Simulation summary

cubic barium stannate [Pm-3m] was studied in DFT (PBE), where its lattice constant a equals 4.182 Å. Measurements on BaSnO3 (Pm-3m) find a = 4.116 Å (cubic perovskite).